First-principles data

We ran r2SCAN+D3(BJ) on a neutral Li vacancy (11-fold site) in Li2Si [R-3m] (24-atom cell, Si-rich) (remark: doubtful: it includes the strain energy of another functional's geometry) and found that its defect formation enthalpy ΔH_f is 0.94 eV.
We ran r2SCAN+D3(BJ) on Sb2S3 [C2/m] and found that its cell length a is 14.29 Å, its unit-cell parameter b is 3.787 Å and its unit-cell edge length c is 9.456 Å.
When SnGeO4 [Cmmm] is calculated with r2SCAN+rVV10, the atomic volume is 10.7 A^3/atom.
We ran r2SCAN+D3(BJ)-ATM on a hydrogen atom occupying an oxygen lattice site (next to 3 In and 1 Zn) in IGZO [R3m] (1 out of 16) and found that its energy of substitution is 5.12 eV.
Experimentally, GaN (P63mc) has an ionisation energy of 7.5 eV (p-type; sum of electron affinity and band gap). We ran r2SCAN+D4 on a (10-10)-oriented wurtzite gallium nitride surface [P63mc] (slab thickness = 8.3 Å) and found that its ionisation energy is 5.85 eV.
We ran HSE06@PBE on the (100) surface of Cd2HgTe3 [I-4m2] (7.1 Å film) and found that its calculated energy band gap is 1.76 eV.
We ran r2SCAN on a (010)-oriented Cd3ZnS2Se2 surface [Cm] (slab thickness = 10.4 Å) and found that its EA is 4.19 eV.
Experimentally, undoped BiTeCl (polar hexagonal layered, P63mc) has a band gap of 0.7 eV (optical spectroscopy). We ran PBE+D3(BJ) on an antimony atom occupying a tellurium lattice site in bismuth tellurochloride [P63mc] (+4.5% biaxial strain in the (0001) plane (indexed on the ordered cell), 12.5% Sb doping) (remark: doubtful) and found that its calculated largest spacing between adjacent energy levels near the Fermi level is 0.774 eV.
When a neutral native strontium interstitial in Sr4PtAu3As4 [P63/mmc] (calculated in a cell of 24 atoms) is calculated with LDA (remark: doubtful), the electronic density of states near the Fermi level (within about 0.4 eV) is 0.218 states/eV per atom.
We ran r2SCAN on a (010)-oriented Fe2Ni surface [Immm] (slab thickness = 8.4 Å) (remark: doubtful: it includes the strain energy of another functional's geometry) and found that its γ_surf is 2.52 J m-2.
In the lab, bulk C (diamond, Fd-3m) shows a band gap of 5.5 eV. When a (110) slab of diamond (carbon) (film thickness: 3.8 Å, termination: H) is calculated with PBEsol, the calculated energy band gap is 2.77 eV.
When a sheet of WSTe [P63mc] (2 layers) is calculated with LDA (remark: doubtful), the EA is 3.32 eV.
We ran PBEsol on C substituting for N (next to 3 V) in Ga3V3N8 [P-6] (1 in 16) (remark: doubtful) and found that its electronic density of states near the Fermi level (within about 0.4 eV) is 0.125 states/eV per atom.
We ran PBEsol on a (111)-oriented bcc indium surface (slab thickness = 8.8 Å) (remark: doubtful) and found that its Fermi-level density of states is 0.305 states/eV per atom.
In experiments on MgGeN2 (Pna21), the band gap is 4.28 eV (film, optical transmittance). When a (100)-oriented wurtzite-derived magnesium germanium nitride surface (slab thickness = 5.5 Å) is calculated with AM05, the calculated smallest direct gap is 1.706 eV.
We ran PBEsol on ZrSnGeSiO8 [Imm2] and found that its formation energy is -2.31 eV/atom.
We ran PBE on a sheet of In2GaSb3Te9 (remark: doubtful) and found that its EA is 4.90 eV.
When a two-dimensional crystal of Ge2Bi2Se5 [P-3m1] (thickness of 2 layers) is calculated with r2SCAN+rVV10, the mean nearest-neighbour (NN) spacing is 2.826 Å, the thickness between the outermost atoms is 29.83 Å and the mean interlayer distance is 16.34 Å.
We ran r2SCAN on a copper atom occupying a nickel lattice site in Ruddlesden–Popper potassium tetrafluoronickelate(II) (1 out of 4) (remark: doubtful: it includes the strain energy of another functional's geometry) and found that its energy of substitution is 1.42 eV.
We ran PBEsol on HfTiS4 [Pc] (remark: doubtful: it includes the strain energy of another functional's geometry) and found that its formation energy is -1.33 eV/atom.
When LiNbO3 (R3c) is measured, the volume is 10.55 Å³/atom (diffraction). When ferroelectric LiNbO3 [R3c] is calculated with SevenNet-0 (machine-learned potential), the atomic volume is 11.1 A^3/atom.
We ran PBE on a cadmium atom occupying a gallium lattice site (next to 3 As and 1 Sb) in Ga2AsSb [P3m1] (1 out of 18) and found that its energy of substitution is 0.40 eV.
When a two-dimensional crystal of t-barium tetrafluorostannate (thickness of 2 layers) is calculated with HSE06@PBE, the ionisation energy is 6.31 eV.
We ran LDA on a two-dimensional crystal of SnBiSbTe4 [R3m] (1 ML) and found that its calculated energy band gap is 0.61 eV.
When a phosphorus atom occupying a sulfur lattice site in NbWS2Se2 [P-6m2] (dopant: P, 25%) is calculated with PBE+D3(BJ), the electronic density of states near the Fermi level (within about 0.4 eV) is 0.377 states/eV per atom.
Measurements on bulk SiO2 (quartz, P3121) find a band gap of 9.0 eV (approximate). We ran PBE+D3 on a (0001) slab of quartz (silica) [P3221] (slab thickness = 18.4 Å) and found that its calculated energy band gap is 3.67 eV.
When Ba2OS [R-3m] is calculated with PBEsol, the calculated smallest direct gap is 1.990 eV.
When W2SSe3 [Pmc21] is calculated with HSE06@PBE, the calculated smallest direct gap is 1.733 eV.
When a neutral Co vacancy (4-fold site) in Co3O4 [Fd-3m] (28-atom cell, Co-rich) is calculated with MS2 (remark: doubtful: it includes the strain energy of another functional's geometry), the defect formation enthalpy ΔH_f is 4.15 eV.
We ran PBE on TiPdGe [P-62m] and found that its electronic density of states near the Fermi level (within about 0.4 eV) is 0.615 states/eV per atom.
When ScCoTe [F-43m] is calculated with PBE, the calculated energy band gap is 0.88 eV.
When a neutral S-on-Sb antisite in NiSbS [P213] (24-atom cell, from the pure elements) is calculated with LDA (remark: doubtful: it includes the strain energy of another functional's geometry), the defect formation enthalpy ΔH_f is 0.50 eV.